DFT results

Formula	Symmetry	Case	experimental value	Method	Remark	Result
TaMoSe2Te2	P3m1	+1.2% biaxial strain in the (0001) plane	-	rev-vdW-DF2	-	mean density of states in a window of roughly ±0.2 eV centred on E$_{F}$ 0.521 states/eV per atom; strain energy E$_{s}$ 3.351 meV atom⁻¹; mean in-plane stress σ$_{∥}$ (positive = tensile) 1.946 GPa
Zn$_{2}$HgCd$_{2}$S$_{5}$	Cm, No. 8	-	-	Stillinger-Weber (force field)	-	lowest optical-branch frequency at the BZ center (negative for an imaginary mode) 70.62 cm-1
Sn$_{2}$VMoSe$_{8}$	P2/m, No. 10	at 2 GPa	-	r2SCAN+rVV10	-	mean density of states in a window of roughly ±0.4 eV centred on E$_{F}$ 0.521 states/eV per atom
BaSrZr2O6	Pmm2	-	-	DFT-r2SCAN	doubtful: it includes the strain energy of another functional's geometry	heat of formation -3.61 eV/atom
Li$_{6}$S$_{2}$HI	C2, No. 5	-1.5% biaxial strain in the (001) plane	-	MACE-MPA-0 (machine-learned potential)	-	strain energy E$_{s}$ 1.338 meV atom⁻¹; mean in-plane stress σ$_{∥}$ (positive = tensile) -0.780 GPa
GaPb	I-4m2, No. 119	-	-	DFT (LDA)	-	mean density of states in a window of roughly ±0.2 eV centred on E$_{F}$ 0.605 states/eV per atom; mean magnitude of the group velocity on the Fermi surface 10.08 10⁵ m/s
Ta$_{2}$ZrC$_{3}$	P-3m1, No. 164	+2.4% uniaxial strain along [0001], other dimensions held	-	DFT-PBEsol	-	lowest optical-branch frequency at the BZ center (negative for an imaginary mode) 93.93 cm-1
PbTiO3	Amm2	-	PbTiO3 (P4mm): volume = 12.63 Å³/atom (diffraction)	MS2	-	cell volume per atom 12.2 Å³ per atom
VHfCN	R3m	-	-	DFT-PBEsol	-	cell volume per atom 10.2 Å³ per atom
ZrVSe4	Pc	-3.6% biaxial strain in the (001) plane, other dimensions held	-	DFT (LDA)	-	mean density of states in a window of roughly ±0.4 eV centred on E$_{F}$ 0.402 states/eV per atom; spin polarization near the Fermi level 62.06 %; largest on-site spin moment 1.402 Bohr magnetons
Cr$_{3}$Ti$_{4}$N$_{7}$	C2/m, No. 12	on the lattice of Zr4Cr3N7	-	DFT-PBEsol	-	average nearest-neighbor distance 2.109 Å; mean distance between the titanium site and the 6 closest atoms 2.207 Å
ordered Zn$_{1.5}$Mg$_{1.5}$N$_{2}$	P2/m, No. 10	-	-	DFT-r2SCAN	-	computed lowest direct bandgap 1.334 eV
W$_{2}$VN$_{3}$	P-6m2, No. 187	-	-	rSCAN	-	mean density of states in a window of roughly ±0.2 eV centred on E$_{F}$ 0.477 states/eV per atom
B3 BeSe	-	-3.6% uniaxial strain along [111]	-	PBE+D3(BJ)	-	static dielectric constant ε$_{0}$ 7.5
TaWSe4	P-6m2	on the lattice of TaWS4	-	rVV10	-	lowest optical-branch frequency at the BZ center (negative for an imaginary mode) 33.65 cm-1
SnAg$_{2}$Cu	Fm-3m, No. 225	on the lattice of LiAg2Sn	-	LDA+SOC	-	mean density of states in a window of roughly ±0.2 eV centred on E$_{F}$ 0.241 states/eV per atom; mean magnitude of the group velocity on the Fermi surface 10.90 10⁵ m/s